Computed values

| Compound | Symmetry | Case | observed | Functional | Result |
|---|---|---|---|---|---|
| melilite-type Ho2Be2SiO7 | - | - | - | DFT (r2SCAN) | donor level depth E_C − E_D (hydrogenic model) 106.39 meV; effective donor Bohr radius a_D 6.6 Å; static permittivity ε_s in the screened Coulomb potential of a point charge 10.6 |
| Zr3GaO | Cmcm, orthorhombic | - | - | DFT (r2SCAN) | formation energy per atom -1.50 eV atom⁻¹ |
| WIn3Al8Sb12 | P1, triclinic | - | - | r2SCAN+rVV10 | magnetization M 0.00 Bohr magnetons per atom |
| K2CuCl5 | Pnma, orthorhombic | - | - | r2SCAN+rVV10 | highest magnetic moment on any atom 0.68 μB; saturation magnetisation μ_0M_s 0.00 T; magnetic energy difference ΔE = E_other − E_FM (lowest-energy other order) -106 meV per magnetic atom |
| Li3Ga7 (0001) surface | R-3m, rhombohedral | - | - | DFT (r2SCAN) | surface formation energy 0.48 J m-2 |
| Hf3GeC2 | P63/mmc, hexagonal | - | - | DFT (r2SCAN) | V/N 14.7 Å^3/atom |
| CeSn3 | Pm-3m, cubic | - | - | DFT (r2SCAN) | Wulff shape elongation 1; flatness of the minimum-surface-energy crystal shape 1; weighted surface energy of the Wulff shape 0.589 J m-2; energy of formation of a 5 nm nanocrystal -0.407 eV atom⁻¹; Wulff shape sphericity Ψ 0.91 |
| Zr3N | P6322, hexagonal | - | - | DFT (r2SCAN) | shear modulus G 66 GPa; Young's modulus E 171 GPa |
| InNbO4 | P2/c | - | - | hybrid DFT (HSE06) | theoretical E_g (direct) 5.02 eV; theoretical density 6.26 g/cm³; formation energy ΔE_cp relative to the most competing phases -42 meV atom⁻¹ |
| olivine-type lithium magnesium phosphate | - | - | - | a hybrid's calculation of manganese's light (HSE06 ΔSCF on r2SCAN+U's structure, scaled to measurement) | photon energy of Mn(II) emission 1.915 eV |
| NbS2Br2 | C2/m | - | - | r2SCAN+rVV10 | theoretical density 4.33 g/cm³; formation energy ΔE_cp relative to the most competing phases -52 meV atom⁻¹; cohesive energy per atom 4.19 eV atom⁻¹ |
| Ca3Pd4As4 | Immm, orthorhombic | - | - | DFT (r2SCAN) | magnetization M 0.00 Bohr magnetons per atom |
| orthorhombic scandium tungstate | - | NSP calculation | Sc2W3O12 (Pbcn): formation enthalpy -2.839 eV/atom | DFT (r2SCAN) | formation energy per atom -2.79 eV atom⁻¹ |
| Ba24Bi15O60(NO4) | R3m, rhombohedral | - | - | DFT (r2SCAN) | magnetization M 0.00 Bohr magnetons per atom |
| AgBiBr4 | P2/c, monoclinic | ion: Br, by: vacancy, directions: 1 | - | a search for hops corrected in HSE06 (with a learned potential, which alone relaxed some or all structures) | HSE06 migration energy for vacancy-mediated Br diffusion along the most favorable pathway 0.363 eV |
| Ga4SnSb2Se | I-4 | - | - | DFT (r2SCAN) | V/N 27.9 Å^3/atom |
| pyrochlore bismuth stannate | Fd-3m, cubic | - | - | DFT (r2SCAN) | formation energy per atom -1.61 eV atom⁻¹ |
| HgIn4Te2Se | P2/m | - | - | hybrid DFT (HSE06) | theoretical bandgap 0.00 eV |
| VW (1 3 1) surface | Cmmm, orthorhombic | - | - | DFT (r2SCAN) | work function 4.12 eV |
| MoCr7 (10-14) surface | R-3m, rhombohedral | - | - | DFT (r2SCAN) | surface formation energy 2.89 J m-2 |
| Cd2TiO4 | Fd-3m, cubic | - | - | DFT (r2SCAN) | V/N 13.0 Å^3/atom |
| Al16Ge6O32(BO4)(AsO4) | Pm | no spin | - | DFT (r2SCAN) | theoretical density 3.72 g/cm³; cohesive energy per atom 5.91 eV atom⁻¹ |
| Mg4Ti5NbO16 | P1, triclinic | - | - | hybrid DFT (HSE06) | theoretical bandgap 0.10 eV |
| BaGeS3 | P21/c, monoclinic | - | - | r2SCAN+rVV10 | V/N 26.5 Å^3/atom |